Benchmark for GdCu3Fe4O12 (Im-3)

### Volume
| source | value | notes |
|---|---|---|
| r²SCAN+U | 10.05 Å³/atom | calculated |
| lab | 10.01 Å³/atom | 100 K, diffraction |
| lab | 9.85 Å³/atom | 300 K, diffraction |

### Néel temperature
| source | value | notes |
|---|---|---|
| DFT-r2SCAN | 591 K | calculated |
| lab | 240 K | perovskite, approximate |